First-principles data

When BaPbSnO₄ (Cmcm, No. 63) is calculated with GGA-PBEsol, the lowest zone-center optical phonon frequency (negative if imaginary) is -117.1 cm-1, the mean electronic dielectric constant ε_∞ is 5.831 and the long-wavelength index of refraction (isotropic average) is 2.415.
We ran GGA-PBEsol on wolframite-type scandium orthoniobate and found that its mean atomic volume is 12 Å³ per atom.
We ran GGA-PBEsol on TiPd₂O₆ (P3̄1m, No. 162) (remark: doubtful) and found that its static relative permittivity is 38.
When Cd₂HfO₄ (C2/m, No. 12) is calculated with SevenNet-l3i5+D3(BJ) (machine-learned potential), the heat of formation is -2.1 eV per atom.
We ran HSE on Ga₃BN₃As (P3m1, No. 156) and found that its lowest zone-center optical phonon frequency (negative if imaginary) is 92.12 cm-1.
When TaCu3 (Pm-3m) is calculated with SevenNet-l3i5 (machine-learned potential), the heat of formation is 0.2 eV per atom.
When PbCdSn₂S₄ (P2/m, No. 10) is calculated with GGA-PBEsol (remark: without LO-TO splitting), the highest Γ-point phonon frequency is 244 cm-1.
We ran PET-OMAD-S (machine-learned potential) on CdCu2Zn4 (I4/mmm) and found that its G_Hill is 22.01 GPa, its VRH Young's modulus is 61.45 GPa, its elastic tensor component C11 is 127.6 GPa, its elastic tensor component C12 is 106.6 GPa, its elastic tensor component C13 is 59.43 GPa and its elastic tensor component C33 is 178.3 GPa.
When Sr4Po3S (Pm-3m) is calculated with r²SCAN (remark: doubtful: the cell and its end members may not have kept one structure), the SrPo–SrS mixing energy (Fm3̄m endmembers as reference) is 101.9 meV/atom.
When KRbCaZn₂Se₄ (Cm, No. 8) is calculated with DD-RSH-CAM+SOC, the calculated smallest valence-to-conduction band gap at the same k-point is 3.479 eV.
We ran r²SCAN on GaAl5N3P3 (P3m1) and found that its a is 3.476 angstrom, its c lattice constant is 17.11 angstrom, its crystal density is 3.148 g/cc and its average distance from each atom to its closest neighbor is 2.032 angstrom.
We ran mTASK on NbBrCl (P3m1, No. 156) (same cell size and shape as VBrCl) (remark: doubtful: a missing or small moment may come from starting with too little spin, or none) and found that its density of electronic states g(E) within roughly 0.2 eV on either side of the Fermi level is 0.690 states/eV per atom and its avg. Fermi velocity v_F is 4.437 10⁵ m/s.
When Cu₃ScAl₂O₆ (C2/m, No. 12) is calculated with PET-OMAD-S (machine-learned potential), the mean atomic volume is 11 Å³ per atom.
When NaAgLiRhH₆ (P3m1, No. 156) is calculated with GGA-PBEsol, the calculated electronic band gap is 1.7 eV.
When AlB2-type MnB2 (P6/mmm) is calculated with r2SCAN+rVV10, the density of electronic states g(E) within roughly 0.4 eV on either side of the Fermi level is 0.144 states/eV per atom and the maximum spin magnetic moment on a single atom is 2.965 μ_B. When MnB2 (P6/mmm) is measured, the ordered moment is 2.6 μB (powder, for Mn, neutron diffraction).
We ran r²SCAN on SnPbYI₇ (Cm, No. 8) and found that its heat of formation is -1.2 eV per atom.
We ran PET-OMat-S (machine-learned potential) on Ta₃AsP₂ (P6̄m2, No. 187) (remark: without LO-TO splitting) and found that its highest Γ-point phonon frequency is 396 cm-1.
When SrSn₅Te₆ (C2/m, No. 12) is calculated with HSE (remark: doubtful: it includes the strain energy of another functional's geometry), the heat of formation is -0.5 eV per atom.
We ran PET-OMAD-S (machine-learned potential) on SiSeS (I2₁2₁2₁, No. 24) and found that its G_Hill is 18.23 GPa, its VRH Young's modulus is 43.90 GPa, its maximum zone-centre vibrational frequency of the computational cell is 521.5 cm-1, its SiS₂–SiSe₂ mixing energy (I4̄2d endmembers as reference) is 6.910 meV/atom, its Poisson's ratio from the Hill-averaged bulk and shear moduli is 0.204 and its longitudinal sound velocity v_l (polycrystalline) is 3.878 km s⁻¹.
When LaY3O8 (Cm) is calculated with vdW-DF-cx, the m_e* is 0.63 m0.
When RbMgBiCl₆ (P312, No. 149) is calculated with r²SCAN, the a is 6.826 angstrom, the c lattice constant is 7.224 angstrom, the crystal density is 3.027 g/cc and the average distance from each atom to its closest neighbor is 2.632 angstrom.
When La₄PtIn₃ (Pmm2, No. 25) is calculated with LDA (remark: doubtful: it includes the strain energy of another functional's geometry), the heat of formation is -0.6 eV per atom.
When RbNaZrF₆ (P312, No. 149) is calculated with LDA, the calculated smallest valence-to-conduction band gap at the same k-point is 7.068 eV.
We ran rVV10 on ordered W₀.₂₅Mo₀.₇₅Te₂ (Imm2, No. 44) (under biaxial strain of +3% in the (010) plane) (remark: without LO-TO splitting) and found that its highest Γ-point phonon frequency is 264 cm-1.
When Ba2Sr2P2O (I4/mmm) is calculated with r²SCAN, the mean atomic volume is 29 Å³ per atom.
We ran LDA on NiSi (P4/nmm) and found that its density of electronic states g(E) within roughly 0.2 eV on either side of the Fermi level is 0.281 states/eV per atom and its avg. Fermi velocity v_F is 5.947 10⁵ m/s.
When Sr₂Sn (Fm3̄m, No. 225) is calculated with GGA-PBEsol, the lowest zone-center optical phonon frequency (negative if imaginary) is 107.0 cm-1, the directionally averaged lattice thermal conductivity κ_L at room temperature is 3.127 W/(m·K) and the κ_l,avg (300 K, no isotope scattering) is 3.178 W/(m·K).
When W₃Se₂Te₄ (P6̄m2, No. 187) (-2.4% strain applied along the [0001] axis) is calculated with r2SCAN+rVV10, the a is 3.456 angstrom, the c lattice constant is 21.02 angstrom, the crystal density is 9.315 g/cc, the average distance from each atom to its closest neighbor is 2.659 angstrom, the minimum first-shell distance around Te is 2.706 angstrom and the distance from tellurium to the furthest atom in its first coordination sphere is 2.706 angstrom.
When CaWO4 (P2/c) (+0.8% biaxial strain in the (100) plane) is calculated with GGA-PBEsol, the lowest zone-center optical phonon frequency (negative if imaginary) is 75.43 cm-1, the mean electronic dielectric constant ε_∞ is 4.207 and the long-wavelength index of refraction (isotropic average) is 2.051. In experiments on unstrained CaWO4 (I41/a), the electronic permittivity is 3.5 (single crystal, along c). In experiments on unstrained CaWO4 (tetragonal, I41/a), the refractive index is 1.9263 (at 589 nm, 302 K).
When TaIrPtNi (I4̄m2, No. 119) is calculated with optB86b-vdW, the density of electronic states g(E) within roughly 0.2 eV on either side of the Fermi level is 0.735 states/eV per atom and the avg. Fermi velocity v_F is 3.354 10⁵ m/s.
When CaZrN₂ (P4/nmm, No. 129) is calculated with mBJ, the calculated smallest valence-to-conduction band gap at the same k-point is 2.154 eV.
We ran r²SCAN on AlGa₃C₂O₂ (Fmm2, No. 42) and found that its heat of formation is -0.9 eV per atom.